Simulation summary

compound, symmetry, system, experimental value, theory, remark, net magnetic moment [μB per atom]
Li6V2CrF18, C2/m, -, -, r²SCAN, -, 0.15
FePt, No. 166, -, FePt (P4/mmm): net moment 1.7 μB/atom, PBE, -, 1.62
Hf3Mo2CrN6, No. 156, "[11-20] axis strained by +2%, remaining dimensions unchanged", -, PBEsol, not the ground state, 0.17
CoAlCu2, P4mm, on the lattice of CoNiCu2, -, PBEsol, -, 0.13
NaLaFeTaO6, F-43m, -, -, PBE, -, 0.48
ReAu2Cl6, No. 148, -, -, r²SCAN+rVV10, not the ground state, 0.33
HfVO4, No. 65, "[001] axis strained by +2.25%, remaining dimensions unchanged", -, r²SCAN, -, 0.17
Cr10BSi6, No. 162, -, -, PBE, -, 0.35